HSE06 run on Tl2MgSnSe4 [I-42m, tetragonal] finished: theoretical band-gap energy = 1.07 eV
r2SCAN+rVV10 run on AgAlTe2 [P-4m2] finished: magnetic moment per atom = 0.00 μ_B/atom
G₀W₀@r2SCAN run on AlB2 [Cmcm, orthorhombic] finished: G0W0 electron lifetime at 2 eV = 11.1 fs, inelastic mean free path of electrons at 2 eV from one-shot GW = 10.9 nm, inelastic mean free path of electrons at 5 eV from one-shot GW = 2.6 nm, hot-hole lifetime at 2 eV (G0W0) = 10.2 fs, inelastic mean free path (IMFP) of 2 eV holes from G₀W₀ = 7.6 nm
an optimally tuned hybrid with spin-orbit coupling run on GeO2 [Pbca, orthorhombic] finished: theoretical band-gap energy = 5.02 eV; vs experiment: GeO2 (rutile, P42/mnm): band gap 4.68 eV (10 K, optical absorption)
derived from AMSET without the carriers' screening of phonons (r2SCAN's bands fitted to HSE06's, with spin-orbit coupling), and from the phonons' Boltzmann equation (r2SCAN+rVV10) run on CsInSb2As2 [C222_1, orthorhombic], temperature: 300 finished: n-type zT_max at 600 K with κ_lat extrapolated from 300 K = 1.26
r2SCAN+rVV10 run on CF4(100) slab [I-43m, cubic] finished: surface formation energy = 0.08 J/m²
r2SCAN+rVV10 run on ThAsS [P4/nmm, tetragonal] finished: modulus of rigidity (G) = 55 GPa, elastic modulus = 140 GPa
r²SCAN run on PbP2N4 [Ama2, orthorhombic] finished: signed distance to the hull of all other phases (positive above) = -105 meV/atom
r2SCAN, for the best-conducting or the mean polarisation run on NiAlSi [P4/nmm] finished: lowest plasmon energy (best-conducting or mean polarization) = 1.97 eV
r2SCAN+U run on TaVO4 [Cmmm, orthorhombic] finished: ρ = 7.36 g cm⁻³
r²SCAN run on ZnAl2Zr7N11 [Cm, monoclinic], wavelength: 555, thickness: 200 finished: smallest principal value of ħω_p = 0.11 eV, intermediate-to-maximum principal plasma frequency ratio = 0.96, reflectivity at 555 nm = 12 %, −ε′/ε″ (555 nm) = 0.00, CIE L* = 44, CIELAB a* = 4
r²SCAN run on W7N [C2/m, monoclinic] finished: ρ = 18.62 g cm⁻³, signed distance to the hull of all other phases (positive above) = 75 meV/atom, cohesive energy = 7.62 eV per atom, electronic DOS g(E_F) = 0.41 per eV per atom
strained cells' levels (r2SCAN, without spin-orbit coupling) run on Mg6As3P [P4_2/nmc, tetragonal] finished: electron deformation potential = 2.6 eV
HSE06 run on AgNiCoO4 [P2/c, monoclinic] finished: HSE06 BTE lattice thermal conductivity κ_L in the best-conducting direction at 300 K = 63.68 W m⁻¹ K⁻¹
HSE06+D3 run on Ga3Se2S [C2/m, monoclinic] finished: magnetic moment per atom = 0.00 μ_B/atom
AMSET without the carriers' screening of phonons (r2SCAN's bands fitted to HSE06's, with spin-orbit coupling) run on chalcopyrite MgSnAs2, temperature: 600, bands: hse06, carriers: electrons, doping: 19 finished: n-type carrier mobility at 600 K computed with AMSET = 549 cm²/(V s), electron drift mobility along the second-best axis at T = 600 K from AMSET = 523 cm²/(V s), POP share of the total electron scattering rate at 600 K (pure crystal) = 94 %, polar optical phonon scattering rate of electrons in the pure crystal at 600 K = 23.4 per ps, AMSET carrier mobility at an n-type doping level of 10¹⁹ cm⁻³ and T = 600 K = 283 cm²/(V s), AMSET n-type conductivity at 600 K for n = 10¹⁹ cm⁻³ = 453 S/cm
r2SCAN+U run on delafossite CuScO2 [R-3m] finished: theoretical direct band gap = 3.01 eV; vs experiment: optical gap 3.88 eV (3-layer polytype, powder, UV-vis absorption spectra)
r2SCAN+U run on Li4Fe2TeO8 [Pbam, orthorhombic] finished: ρ = 4.23 g cm⁻³, signed distance to the hull of all other phases (positive above) = 59 meV/atom
r2SCAN+rVV10 run on Pb3Bi2Te6 [P3_112, trigonal] finished: formation energy from the elements = -0.35 eV per atom
PBEsol run on Pd5Au2O8 [P21/c], (010) surface finished: WF = 5.86 eV
r2SCAN+U run on MgNiMnF6(103) slab [P4_2nm, tetragonal] finished: surface formation energy = 0.80 J/m²
r2SCAN+rVV10 run on Y4CoGa3W4O24 [P1, triclinic] finished: volume = 11.2 Å³/atom
r2SCAN, from the optical spectrum run on Ti5N6 [C2/m, monoclinic] finished: Drude plasma frequency = 4.43 eV
r2SCAN+U run on Bi2FeTa3O12 [Pc, monoclinic] finished: formation energy from the elements = -2.53 eV per atom